First-principles data

nickel(IV) oxide (R-3m, rhombohedral), 2D sheet, thickness of 2 layers by HSE12 => calculated band gap E_g 3.3 eV
Cs2NaFeCl6 double perovskite (Fm-3m), (110) surface, 10.9 Å film by HISS => calculated band gap E_g 3.4 eV; vs experimental value: bulk Cs2NaFeCl6 (Fm-3m): band gap 2.07 eV
In3Zr(100) surface (I4/mmm, tetragonal), 4.2 Å thick film by r2SCAN+SOC => calculated band gap E_g 0.0 eV
Sr2SiF8 (C2/m, monoclinic) by sX-LDA => calculated band gap E_g 8.9 eV
Ga2AlCuIr4 (Amm2, orthorhombic) by HSE06 => calculated band gap E_g 0.0 eV
Pb2STe(001) surface (C2/m, monoclinic), 7.2 Å thick film by HSE06 => calculated band gap E_g 0.4 eV
CuPdBaSb2 (P4/nmm, tetragonal) by LDA => calculated band gap E_g 0.0 eV
CaAg2Ga (Pnma), (100) surface, 11.6 Å film by MS-B86bl => calculated band gap E_g 0.0 eV
Sc5Au4In (P4/mmm), (101) surface, 9.9 Å film by PBEsol => calculated band gap E_g 0.0 eV
AgSbSe3(100) surface (C2/m, monoclinic), 20.4 Å thick film by r2SCAN+SOC => calculated band gap E_g 0.0 eV
Ir3Ta(0001) surface (R-3m, rhombohedral), 4.5 Å thick film by MS1 => calculated band gap E_g 0.0 eV
FeSrBa2O6(100) surface (I4/m, tetragonal), 11.8 Å thick film by HSE06 (remark: doubtful) => calculated band gap E_g 0.3 eV